First-principles data

r2SCAN predicts that TlCmW₂O₈ (space group C2/c) has a Cm spin moment magnitude (with SOC) of 6.25 μ_B. r2SCAN+U gives Ti₄Ge(PO₄)₆ (space group R3) a convex hull distance ΔE_hull of 0.0 meV atom⁻¹ and a density ρ of 3.03 g/cm^3. HSE06 predicts that LiAgF₂ (space group C2/m) has a calculated lowest direct bandgap of 5.05 eV and a bandgap calculated with spin–orbit coupling (SOC) of 3.34 eV. r2SCAN gives Hf₂Au (space group I4/mmm) an absorptive part of the interband relative permittivity at 3 eV of 20 and an absorptive part of the interband relative permittivity at 5 eV of 6.8. r2SCAN gives UTeO₆ (space group P2₁/c) a single-crystal elastic constant C46 of 1.9 GPa. r2SCAN gives USi2 (space group I41/amd) an E_f of -0.42 eV/atom. Experimentally, it has a formation enthalpy of -131 kJ/mol, or -0.451 eV/atom (direct-reaction calorimetry). HSE06 predicts that ZnGa₂Te₂Se₂ (space group C2) has a calculated electronic band gap of 1.72 eV. r2SCAN+U+rVV10 predicts that RbCaTiBr₆ (space group C2/c) has a VB effective density of states at 300 K of 2.6e+20 cm⁻³, a VB1–VB2 splitting in the spin channel of the VBM of 0.00 eV and an absolute energy difference between the majority- and minority-spin VBMs of 1.15 eV.